| compound | space group | method | modulus of rigidity (G) [GPa] | elastic modulus [GPa] | experiment |
|---|---|---|---|---|---|
| scandium tantalum nitride Sc$_{3}$TaN$_{4}$ | No. 194 | DFT (r2SCAN) | 190 | 455 | - |
| Hf3GaC | Pm-3m | DFT (r2SCAN) | 81 | 208 | - |
| Mn4Cu3CeO12 | Im-3, #204 | DFT (r2SCAN) | 103 | 267 | - |
| CdHf(BO3)2 | R-3 | DFT (r2SCAN) | 62 | 164 | - |
| Zr$_{4}$AsTe$_{5}$ | No. 12 | DFT (r2SCAN) | 19 | 46 | - |
| zirconium rhodium nitride Zr$_{3}$RhN | No. 63 | DFT (r2SCAN) | 76 | 199 | - |
| perovskite KMgF$_{3}$ | - | DFT (r2SCAN) | 51 | 127 | shear modulus = 47 GPa (cubic perovskite) |
| kesterite Cu$_{2}$BeSnSe$_{4}$ | - | r²SCAN+rVV10 | 31 | 81 | - |
| CsCl-type LaIn | No. 221 | DFT (r2SCAN) | 22 | 58 | - |
| sodium manganese tin oxide Na$_{32}$Mn$_{7}$SnO$_{32}$ | No. 1 | r²SCAN+U | 28 | 72 | - |
| Nb$_{4}$AlC$_{3}$ MAX phase | - | DFT-PBEsol | 156 | 381 | shear modulus = 127 GPa (413 MAX phase), Young's modulus = 306 GPa |
| silver chromium hafnium sulfide AgCrHfS$_{4}$ | No. 74 | DFT (r2SCAN) | 28 | 75 | - |
| Na$_{12}$Cd$_{7}$In intermetallic | No. 8 | r²SCAN+rVV10 | 8 | 21 | - |
| AgPtAsS2 | Cmc21 | DFT (r2SCAN) | 25 | 69 | - |
| strontium calcium bismuth oxide Sr$_{2}$Ca$_{2}$Bi$_{2}$O | No. 139 | DFT (r2SCAN) | 32 | 78 | - |
| platinum vanadium selenide Pt$_{15}$VSe$_{16}$ | No. 42 | DFT (r2SCAN) | 24 | 66 | - |
| Nb$_{4}$Ge$_{2}$C | No. 227 | DFT (r2SCAN) | 91 | 238 | - |
| Lu$_{4}$GeSe$_{3}$ | No. 139 | DFT (r2SCAN) | 55 | 135 | - |
| Ti3Mo2Tc3 | Immm | DFT (r2SCAN) | 108 | 279 | - |
| Ba2Ni2CuN2 | Cmce | DFT (r2SCAN) | 26 | 71 | - |
| bismuth gold telluride BiAuTe | No. 12 | r²SCAN+rVV10 | 17 | 43 | - |
| Li$_{3}$BaAg intermetallic | No. 194 | r²SCAN+rVV10 | 10 | 25 | - |
| V$_{3}$CP | No. 63 | DFT (r2SCAN) | 127 | 323 | - |
| La$_{2}$Rh$_{2}$Zn intermetallic | No. 15 | DFT (r2SCAN) | 23 | 63 | - |